Simulation summary

Within DFT (PBEsol), monoclinic PbSrBaS4 in P2_1/m, monoclinic is found to have a V/N of 28.1 A^3/atom. Within hybrid DFT (HSE06), SrAg2Te2 in P-3m1 is found to have a V/N of 29.6 A^3/atom. cubic PdHf6Sb in Pm-3, cubic was studied in HISS, where its V/N equals 20.8 A^3/atom. Within WC, cubic V3Te in Pm-3n, cubic is found to have a V/N of 14.6 A^3/atom. Within DFT (LDA), tetragonal TlS in I4/mcm, tetragonal is found to have a V/N of 24.5 A^3/atom. Measurements on it find a volume of 25.76 Å³/atom (diffraction). Within MACE-MPA-0 (machine-learned potential), HfNi5RuZn in Amm2 is found to have a V/N of 12.8 A^3/atom. Within DFT (r2SCAN), tetragonal TaN in I4_1md, tetragonal is found to have a V/N of 10.8 A^3/atom. Experiment gives TaN (P6/mmm) a volume of 11.31 Å³/atom (diffraction). orthorhombic AgRbO2 in Cmcm, orthorhombic was studied in AM05, where its V/N equals 21.8 A^3/atom.